Simulation summary

Q: What does vdW-DF2 give for a neutral P antisite on the Ga site (next to 4 P) in Al1 Ga3 P3 Sb1 (No. 160) (supercell size: 32 atoms, reference: pure elements) (remark: doubtful: it includes the strain energy of another functional's geometry)?
A: The defect formation energy is 2.34 eV.

Task: estimate the r2SCAN+rVV10 result for Mn substituting for Ti (3-fold site) in Hf2 N4 Ti3 (No. 164) (1 in every 12 substituted) (remark: doubtful).
Answer: net magnetic moment of the simulation cell (spin only) 1.829 Bohr magnetons

Q: What does r²SCAN give for Sn substituting for Pt in PtIn2 (Fm-3m) (6.25% Sn) (remark: doubtful)?
A: The electronic density of states near the Fermi level (within about 0.4 eV) is 0.336 states/eV per atom.

Task: estimate the r2SCAN+D3(BJ) result for Cu substituting for Mn in Ag2 I4 Mn1 (No. 111) (1 in every 4 substituted).
Answer: ΔE_sub 2.41 eV

Task: estimate the GGA-PBEsol result for a neutral Pt vacancy defect in Ir9 Pt1 W2 (No. 123) (supercell of 48 atoms).
Answer: electronic density of states near the Fermi level (within about 0.4 eV) 0.676 states/eV per atom

Task: estimate the r2SCAN+D3(BJ)-ATM result for neutral interstitial O in Cu1 I1 O6 Sr1 (No. 149) (supercell of 27 atoms).
Answer: net magnetic moment of the simulation cell (spin only) 6 Bohr magnetons and maximum site-projected spin moment 1.021 Bohr magnetons

Task: estimate the r2SCAN-L result for a neutral Se vacancy defect (3-fold site) in La1 Rh6 Se8 (No. 148) (supercell size: 30 atoms, reference: pure elements) (remark: doubtful: it includes the strain energy of another functional's geometry).
Answer: defect formation energy 1.95 eV

Task: estimate the rev-vdW-DF2 result for Se5 Sn4 Te3 Zn4 (No. 35).
Answer: cell volume per atom 28.4 Å³ per atom

Q: What does r²SCAN give for a neutral Mo-on-Al antisite (next to 10 Mo and 2 Nb) in Nb3Mo9Al4 (P-4m2) (32-atom cell)?
A: The electronic density of states near the Fermi level (within about 0.4 eV) is 0.494 states/eV per atom.

Task: estimate the HSE result for a (10-10) slab of Ta1 Ti5 (No. 189) (t_film = 17.4 Å).
Answer: electron work function 3.17 eV

Q: What does SevenNet-0 (machine-learned potential) give for a (110) slab of Mn4 Nb5 W1 (No. 123) (t_film = 4.3 Å)?
A: The specific surface energy is 2.55 J/m2.

Q: What does DFT-LDA give for a (11-20) slab of As1 Cd1 In1 S1 (No. 160) (t_film = 10.6 Å) (remark: doubtful: it includes the strain energy of another functional's geometry)?
A: The specific surface energy is 0.55 J/m2.

Task: estimate the r²SCAN result for As1 Dy1 O1 Ru1 (No. 129).
Answer: electronic density of states near the Fermi level (within about 0.2 eV) 0.938 states/eV per atom, spin polarization near EF -74.57 % and maximum site-projected spin moment 4.817 Bohr magnetons
Measurements on As1 Dy1 O1 Ru1 (Pmmn) find an ordered moment of 7.6 μB (polycrystal, for Dy, 1.5 K, neutron powder diffraction).

Task: estimate the r²SCAN result for a (100) slab of At1 Ba1 H1 (No. 129) (t_film = 7.1 Å).
Answer: ionization potential 4.84 eV

Task: estimate the GAM result for As1 Li1 Sn1 (No. 166) (remark: doubtful: it relaxed to a cell whose proportions differ from the given one's by over 8%).
Answer: formation energy from the elements -0.15 eV/atom

Q: What does r2SCAN+rVV10 give for Ni5 Pd1 (No. 164)?
A: The net spin moment is 0.68 μ_B/atom.